Computed values

crystal; symmetry; case; functional; remark; result; lab value
Cd3In; R-3m; -; GGA-PBEsol; -; "DOS near E_F (about ±0.2 eV) 0.347 states/eV per atom; mean Fermi velocity ⟨v_F⟩ 10.25 10⁵ m/s"; -
Sc2InN3; P-3m1; at 3 GPa; MS2; -; electron band mass 0.53 m0; -
Hf3Si3N8; C2; at 10 gigapascals; r²SCAN; -; "distance from N to its farthest first-shell neighbor 1.832 Å; relative volume change -4.781 %"; -
Pd3Ga2Sn2; Cm; on the lattice of Ni3Ga2Sn2; GGA-PBE; -; "mean distance to the closest neighbouring atom 2.521 Å; mean first-shell distance ⟨R⟩ for the Pd site 2.622 Å"; -
AuHgPbSb2; Cm; -; PET-MAD-S 1.6 (machine-learned potential); without LO-TO splitting; ω_max(Γ) 168 cm-1; -
NbReS3Se; P3m1; -; DFT-LDA; doubtful: it includes the strain energy of another functional's geometry; enthalpy of formation -0.76 eV atom⁻¹; -
ordered WSSe0.75Te0.25; Pm; -; r²SCAN+rVV10; -; "lattice parameter along the a axis 5.626 Å; lattice constant b 3.267 Å; unit-cell edge length c 13.15 Å; crystallographic density D_x 8.440 g/cm3; mean distance to the closest neighbouring atom 2.462 Å; lattice parameter β (conventional cell) 90.69 degrees"; -
Sn2NBr; -; atomically thin sheet; GGA-PBE; -; conduction band minimum below the vacuum level 4.74 eV; -
Rh2O3; R-3c; -; GGA-PBE; -; volume 10.9 Å^3/atom; -
alpha-NaS; -; +1.6% equibiaxial strain in (0001); PET-OMAD-S+D3(BJ) (machine-learned potential); -; "elastic strain energy 2.417 meV atom⁻¹; direction-averaged in-plane stress σ_ip (positive for tension) 1.109 GPa"; -
ordered WSe1.5Te0.5; P3m1; +1% equibiaxial strain in (0001); r²SCAN+rVV10; -; computed E_g^dir 1.069 eV; -
GeSe2; -; atomically thin sheet, lattice fixed to that of HfSe2; DFT-LDA; -; vacuum work function 6.11 eV; -
BaTaTe3; P63/mmc; at 4.5 gigapascals; GGA-PBEsol; -; DOS near E_F (about ±0.2 eV) 0.435 states/eV per atom; -
HfSSe; P3m1; -; PBE+D3(BJ); -; lowest optical-branch frequency at the BZ center (negative for an imaginary mode) 109.0 cm-1; -
Co2AgCu; P-6m2; lattice fixed to that of Co2AgAl; optB88-vdW; -; "DOS near E_F (about ±0.2 eV) 1.147 states/eV per atom; mean Fermi velocity ⟨v_F⟩ 2.751 10⁵ m/s; spin polarisation in the vicinity of the Fermi level -72.70 %; maximum atom-resolved spin moment 1.636 μB"; -
tetragonal PbTiO3; P4mm; +3% uniaxial strain along [100]; PET-OMAD-S (machine-learned potential); doubtful: the cells may differ in a second way, such as a distortion that only some of them made, so their differences needn't come from the stated change; volume 12.4 Å^3/atom; unstrained PbTiO3 (P4mm): volume = 12.68 Å³/atom (298 K, diffraction)